Computed values

compound & space group & case & functional & remark & result & expt. \\
\hline
Ni4CoFe3B4 & Amm2 & - & LAK & - & average DOS within approximately ±0.4 eV of the Fermi level 0.540 states/eV per atom; spin polarization near the Fermi level -47.96 %; max. atomic spin moment m_s 2.723 μB & - \\
ordered Sn0.125Si0.375Ge0.5 & Pmm2 & - & PBEsol & - & a-axis length 4.016 Å; unit cell dimension b 8.042 Å; cell parameter along the c axis 5.694 Å & - \\
(110) niobium nitride surface & I4_1md & t_film = 7.2 Å & TPSS & - & EA 2.50 eV & - \\
potassium tetrachloroaurate(III) & I4/mcm & (100) facet, t_film = 10.6 Å & PET-OMAD-S+D3(BJ) (machine-learned potential) & - & surface energy γ 0.23 J m⁻² & - \\
(10-10) Ti2ZrN3 surface & P-3m1 & t_film = 8.0 Å & PBE & doubtful: it includes the strain energy of another functional's geometry & surface energy γ 2.61 J m⁻² & - \\
ordered InSe0.75S0.25 & P3m1 & neutral antisite S on the Se sublattice (site 2 of 3), 32-atom supercell, elemental reference states & PET-OMat-S (machine-learned potential) & doubtful: it includes the strain energy of another functional's geometry & formation enthalpy -0.09 eV & - \\
(001) rutile tin dioxide surface & P4_2/mnm & t_film = 4.8 Å & HSE06@PBE & - & E_vac − E_VBM 7.61 eV & SnO2 (rutile, P42/mnm): ionisation energy 8.5 eV \\
(010) AlGa2InP4 surface & Cm & t_film = 5.9 Å & PBEsol & - & EA 4.54 eV & - \\
rutile hafnia & - & neutral O monovacancy, 24-atom simulation cell, O-rich chemical potentials & PBEsol & - & formation enthalpy 7.14 eV & - \\
ordered In0.6Ga0.4As & Imm2 & - & LDA & doubtful: it includes the strain energy of another functional's geometry & E_form -0.23 eV atom⁻¹ & - \\
thortveitite-type In2Ge2O7 & C2/m & Si substituting for In, 1 in 6 & PBE+D3(BJ) & doubtful: it includes the strain energy of another functional's geometry & ΔE_sub -1.63 eV & - \\
GaAl2In3Se6 & - & sheet & PBE & - & E_form -0.58 eV atom⁻¹ & - \\